crystal, space group, system, method, remark, mean atomic volume [Å³/atom], observed
ordered In0.2Ga0.8P0.6As0.4, R3m, -2% (10-10) biaxial strain, MACE-MPA-0+D3(BJ) (machine-learned potential), -, 21.8, -
Ir3RuO8, R-3, -, MACE-MPA-0 (machine-learned potential), -, 10.1, -
Ti2CN, R-3m, -, DFT (PBEsol), -, 9.6, -
SnHf2Pb3O9, P4/mmm, at 3 GPa, DFT (PBEsol), -, 13.5, -
Sr6GaP5, P63/mcm, -, PET-OMAD-S (machine-learned potential), -, 31.0, -
LuCaB6C6, R3m, -, DFT (PBEsol), -, 9.6, -
PbSnSSe, P-6m2, at 2 GPa, r2SCAN+rVV10, -, 32.1, -
HfSiGe2, R3m, -, DFT (PBE), -, 25.3, -
Nb2CaO6, Fm-3m, -, DFT (PBE), -, 13.7, Nb2CaO6 (Pbcn): volume 12.41 Å³/atom (diffraction)
V4CN3, P3m1, [11-20] axis strained uniaxially by -1.5%, MACE-MPA-0 (machine-learned potential), doubtful: it relaxed to a cell whose proportions differ from the given one's by over 8%, 10.8, -
TlLa3, Pm-3m, -, r2SCAN meta-GGA, -, 32.6, volume 33.75 Å³/atom (diffraction)
wurtzite ZnTe, -, [0001] axis strained uniaxially by -1%, bond-order (force field), -, 27.3, unstrained ZnTe (P63mc): volume 27.59 Å³/atom (diffraction)
alpha-cristobalite SiO2, -, +3% (110) biaxial strain, Tersoff (force field), -, 15.8, "unstrained SiO2 (P41212): volume 14.40 Å³/atom (338 K, diffraction)"
YSc6InN8, C2/m, -, DFT (PBEsol), -, 11.8, -
ordered Ba0.5Ca0.5TiO3, P4/mmm, -0.8% (110) biaxial strain, SevenNet-l3i5+D3(BJ) (machine-learned potential), -, 12.0, -
Zn6MoV, P4/mmm, +1.6% (100) biaxial strain, DFT (PBEsol), -, 13.7, -
GaSbO4, P3_121, -, PBE+D3(BJ), -, 15.3, -
ordered Mg0.5Cd0.5Te, R3m, -, SevenNet-l3i5 (machine-learned potential), -, 35.5, -
Ge3N4, I-43d, -, PBE+D3(BJ), -, 11.5, -
ordered Si0.5Ge0.5, Ama2, [100] axis strained uniaxially by +0.8%, r2SCAN meta-GGA, -, 21.4, -
Ni5Co6Ru3, P3m1, -, SevenNet-0 (machine-learned potential), -, 11.7, -
ordered Ge0.75Sn0.25, P6_3mc, -, GFN1-xTB (tight binding), -, 26.2, -
BAs, Fmm2, -, vdW-DF-cx, -, 18.8, BAs (F-43m): volume 13.63 Å³/atom (diffraction)
cubic Ag2O, Pn-3m, -, DFT (PBEsol), -, 17.4, volume 17.50 Å³/atom (diffraction)